Calculated properties

crystal; symmetry; system; experiment; theory; remark; result
Ta2Nb3C5; Immm; -; -; PET-OMAD-S (machine-learned potential); -; atomic volume 11.0 Å^3/atom
ordered CdS0.5Se0.5; P4/mmm, tetragonal; pressure: 2 GPa; -; DFT-LDA; -; relative volume change -2.174 %
Na3CrF7; Cm; -; -; r2SCAN meta-GGA; -; total magnetic moment per atom 0.18 μ_B/atom
RuCoNiSi6; P3m1; -; -; DFT (PBEsol); -; atomic volume 13.4 Å^3/atom
ZnB12C2; R-3m, rhombohedral; -; -; DFT (PBE); doubtful: it includes the strain energy of another functional's geometry; E_form 0.03 eV/atom
Al8CrW; C2/m, monoclinic; -; -; DFT (PBE); -; average first-shell bond length around the Al site 2.701 Å
rocksalt magnesium sulfide; -; -; volume 17.61 Å³/atom (diffraction); r2SCAN meta-GGA; -; atomic volume 17.5 Å^3/atom
TaOTe; Cmmm, orthorhombic; -; -; PET-OMat-S (machine-learned potential); -; atomic volume 18.9 Å^3/atom